## CaBe2P2 (#164)
DFT-LDA results
computed smallest direct gap: 1.251 eV

## SrSbS2I(010) (#11), 13.1 Å film
HISS results
computed smallest direct gap: 3.028 eV

## CaLa2ThN4 (#139)
HSE results
computed smallest direct gap: 1.126 eV

## Cd2ZnSe3 (P3m1), (11-20) surface, 8.4 Å film
PBEsol+D3 results
computed smallest direct gap: 1.441 eV
measured: bulk Cd2ZnSe3 (alloy, P63mc): band gap = 1.99 eV (295 K, photoluminescence)

## Rb3TaSe2Po2(110) (#42), 12.7 Å film
HSE results
computed smallest direct gap: 2.268 eV

## La2GeI2 (R-3m)
DFT-LDA results
computed smallest direct gap: 0.301 eV

## scheelite ScVO4(001), 7.9 Å film
GGA-PBEsol results
computed smallest direct gap: 2.456 eV
measured: bulk ScVO4 (I41/amd): optical gap = 3.49 eV (77 K, lowest band of the luminescence excitation spectrum)

## LaVO4 (I41/a), (001) surface, 14.8 Å film
GGA-PBEsol results
computed smallest direct gap: 2.949 eV